{"formula": "Sr2Ag4In3Al", "sg": "P-4m2", "case": "neutral Ag-on-In antisite (4-fold site), 30-atom cell, from the pure elements", "xc": "r2SCAN+SOC", "remark": "doubtful: it includes the strain energy of another functional's geometry", "formation energy E_f [eV]": 0.58}
{"formula": "In4Hf2SnO12", "sg": "No. 1", "xc": "HSE06 hybrid DFT", "theoretical electronic band gap [eV]": 3.75}
{"formula": "disodium oxide (Na2O)", "sg": "No. 136", "experimental value": "Na2O (Fm-3m): volume 14.25 Å³/atom (diffraction)", "xc": "HSE06 hybrid DFT", "mean atomic volume [Å3/atom]": 16.5}
{"formula": "Ca8As5Se", "sg": "No. 82", "case": "neutral native arsenic interstitial (As_i), 28-atom cell", "xc": "r2SCAN+SOC", "electronic DOS in a window of about ±0.4 eV centered on the Fermi energy [states/eV per atom]": 0.225}
{"formula": "RuB", "sg": "P63/mmc", "case": "(10-10) surface, 9.8 Å film", "xc": "HSE12s", "electronic DOS in a window of about ±0.2 eV centered on the Fermi energy [states/eV per atom]": 0.223}
{"formula": "Hf2ReS3Se2Te", "sg": "No. 8", "xc": "DFT-LDA", "remark": "doubtful: it includes the strain energy of another functional's geometry", "E_form [eV per atom]": -1.04}
{"formula": "GeO2", "sg": "C2/m", "case": "(001) surface, 6.0 Å film", "xc": "MACE-MPA-0 (machine-learned potential)", "specific surface energy [J/m²]": 0.53}
{"formula": "BaMgAu2", "case": "(11-20) film, about 14 Å thick (on the ordered crystal's own axes)", "xc": "DFT (PBEsol)", "electronic DOS in a window of about ±0.2 eV centered on the Fermi energy [states/eV per atom]": 0.531}
{"formula": "Y2Mo2O7", "sg": "No. 141", "xc": "HSE06 hybrid DFT", "maximum atom-resolved spin moment [μ_B]": 1.328}
{"formula": "BaAlSnH", "sg": "No. 156", "xc": "r2SCAN+rVV10", "remark": "doubtful: it includes the strain energy of another functional's geometry", "E_form [eV per atom]": -0.64}
{"formula": "K4ZnSb2", "sg": "No. 166", "case": "silver at the zinc position (Ag_Zn), 1 in 4", "xc": "r2SCAN meta-GGA", "total magnetic moment per cell [μ_B]": 1, "maximum atom-resolved spin moment [μ_B]": 0.144}
{"formula": "Pt4B", "sg": "R-3m", "case": "(0001) surface, 21.0 Å film", "xc": "MACE-MPA-0 (machine-learned potential)", "specific surface energy [J/m²]": 1.23}
{"formula": "Ca3Pd2Ag", "sg": "No. 123", "case": "copper at the silver position (Cu_Ag), 1 in 4", "xc": "DFT (PBEsol)", "electronic DOS in a window of about ±0.4 eV centered on the Fermi energy [states/eV per atom]": 0.405}
{"formula": "fluorite-type nickel disilicide", "case": "bismuth at the nickel position (Bi_Ni), 1 in 16", "xc": "r2SCAN+rVV10", "electronic DOS in a window of about ±0.4 eV centered on the Fermi energy [states/eV per atom]": 0.320}
{"formula": "V2PtSi2", "sg": "P4/mbm", "xc": "r2SCAN meta-GGA", "theoretical electronic band gap [eV]": 0.00}
{"formula": "ZnBi2O4", "sg": "No. 12", "xc": "HSE12s+SOC", "theoretical electronic band gap [eV]": 3.18}
{"formula": "CoSe2", "case": "(100) film, about 9 Å thick, with S for the outermost Se", "xc": "DFT (PBEsol)", "WF [eV]": 5.30}
{"formula": "NiAgCuAl4", "sg": "No. 6", "xc": "AM05", "remark": "doubtful: it includes the strain energy of another functional's geometry", "E_form [eV per atom]": -0.15}
{"formula": "TiNb2Mo4Al", "sg": "C2/m", "xc": "HSE06 hybrid DFT", "theoretical electronic band gap [eV]": 0.00}
{"formula": "CaCu3S3", "sg": "R-3", "case": "neutral Cu-on-S antisite, 28-atom cell, from the pure elements", "xc": "r2SCAN+rVV10", "remark": "doubtful: it includes the strain energy of another functional's geometry", "formation energy E_f [eV]": 3.22}
{"formula": "Co5Ni2(001) surface", "sg": "No. 12", "case": "16.2 Å film", "xc": "DFT (PBEsol)", "specific surface energy [J/m²]": 3.02}
{"formula": "HfCoNiSi3", "sg": "No. 160", "case": "aluminum at the nickel position (Al_Ni), 1 in 4", "xc": "r2SCAN meta-GGA", "electronic DOS in a window of about ±0.4 eV centered on the Fermi energy [states/eV per atom]": 0.383}
{"formula": "Sc2Hf2Ir3", "sg": "No. 166", "case": "silver at the iridium position (Ag_Ir) (11-fold site), 1 in 21", "xc": "r2SCAN+D3(BJ)-ATM+SOC", "remark": "doubtful: it includes the strain energy of another functional's geometry", "substitution energy [eV]": 2.69}
{"formula": "Y8Ag2Ga(100) surface", "sg": "No. 12", "case": "8.4 Å film", "xc": "SCAN+rVV10", "remark": "doubtful: it includes the strain energy of another functional's geometry", "specific surface energy [J/m²]": 1.36}